Calculated properties

We ran LDA (VWN) on NbPt3 [Pm-3m, No. 221] and found that its DOS within ~0.4 eV of EF is 1.165 states/eV per atom.
We ran HSE06 on boron nitride (BN) [F-43m, No. 216] (uniaxial strain ∥ [001]: +2.4%) and found that its theoretical Eg (direct) is 10.39 eV, its E_strained − E_unstrained is 8.047 meV per atom and its uniaxial stress σ (positive in tension) is 18.58 GPa. Experiment gives BN (hexagonal (layered), P63/mmc) a smallest direct gap of 6.42 eV (film, 300 K, photocurrent excitation spectroscopy).
When Ag2ZnSiS2Se2 [C2, No. 5] is calculated with PBEsol, the average volume per atom is 22 A^3/atom.
We ran DD-RSH-CAM on In2P2S2Te5Se [P1, No. 1] (+1% axial strain along [010] at fixed cross-section) and found that its theoretical Eg (direct) is 1.569 eV.
We ran r²SCAN-L on GaAlB2N4 [Pm, No. 6] (under biaxial strain of +3% in the (010) plane) and found that its theoretical energy band gap is 3.4 eV.
We ran r²SCAN on Ni2PdGe [P4/mmm, No. 123] and found that its ρ is 9.981 g/cm³, its average nearest-neighbor distance ⟨dNN⟩ is 2.586 Å, its cell parameter a is 3.688 Å, its cell parameter along the c axis is 3.625 Å and its average distance from the Pd site to its 12 nearest neighbors is 2.593 Å.
We ran PET-OMat-S (machine-learned potential) on Cd2SiS4 [I-42m, No. 121] (uniaxial strain ∥ [100]: +1%) and found that its E_strained − E_unstrained is 0.225 meV per atom and its uniaxial stress σ (positive in tension) is 0.281 GPa.
We ran PBEsol on CuInAlGa3O8 [R3m, No. 160] and found that its average volume per atom is 11 A^3/atom.
When VFe3Se4 [P-43m, No. 215] is calculated with PBEsol, the elastic tensor component C44 is 5.20 GPa, the max. atomic spin moment ms is 2.848 μ_B, the VRH Poisson's ratio is 0.359, the polycrystalline longitudinal sound velocity is 2.827 km/s, the polycrystalline transverse sound velocity is 1.325 km/s and the Debye temperature (elastic) is 163.1 K.
When SrTiPt2Ga [I-4m2, No. 119] (under biaxial strain of -1% in the (001) plane) is calculated with PET-OMAD-S (machine-learned potential), the lowest zone-centre optic mode frequency (negative when imaginary) is 94.42 cm-1.
When CsLaS2 [R-3m] is calculated with PBEsol+U, the average volume per atom is 32 A^3/atom.
We ran PBEsol on CdZnGe2Bi4 [I-4, No. 82] (under biaxial strain of -1.5% in the (001) plane) and found that its DOS within ~0.2 eV of EF is 0.133 states/eV per atom, its E_strained − E_unstrained is 2.183 meV per atom and its average in-plane stress (tensile positive) is -0.698 GPa.
We ran HSEsol on HfTa2C2 [Immm, No. 71] and found that its average volume per atom is 13 A^3/atom.
We ran rVV10 on MnNi2O6 [P-31m] and found that its net magnetization is 0.3 μ_B/atom.
We ran OFR2 on NaScTe2 [R-3m, No. 166] and found that its average volume per atom is 28 A^3/atom.
When Co2Cd2Ge [P-3m1] is calculated with PBEsol, the average volume per atom is 15 A^3/atom.
When Zr3S2Se4 [P-3m1, No. 164] is calculated with HSE06+D3(BJ), the theoretical energy band gap is 0.7 eV.
We ran PBEsol on InNbO3 [R3m, No. 160] and found that its average volume per atom is 13 A^3/atom.
We ran MACE-MPA-0 (machine-learned potential) on WPd2Ag [P4/mmm] (-0.75% biaxial strain in the (001) plane) (remark: without LO-TO splitting) and found that its ω_max(Γ) is 171 cm-1.
We ran rVV10 on ZnN6 [P21/c] (+1.5% uniaxial strain along [010]) and found that its average volume per atom is 14 A^3/atom.
When Sc2O2Se [P-3m1] is calculated with r²SCAN (remark: without LO-TO splitting), the ω_max(Γ) is 509 cm-1.
We ran r²SCAN on Cr4Ru [I4/m, No. 87] (under biaxial strain of +1% in the (001) plane) and found that its cell parameter a is 6.502 Å, its cell parameter along the c axis is 2.833 Å, its ρ is 8.569 g/cm³, its average nearest-neighbor distance ⟨dNN⟩ is 2.476 Å, its distance from chromium to the closest atom in its first coordination shell is 2.454 Å and its distance from chromium to the furthest atom in its first coordination sphere is 3.022 Å.
When HgSc2Se2Te2 [C2] (-1.5% biaxial strain in the (001) plane) is calculated with SevenNet-0 (machine-learned potential), the average volume per atom is 34 A^3/atom.
We ran RPA@r²SCAN on TiGeO4 [Cmmm, No. 65] and found that its enthalpy of formation is -2.5 eV atom⁻¹.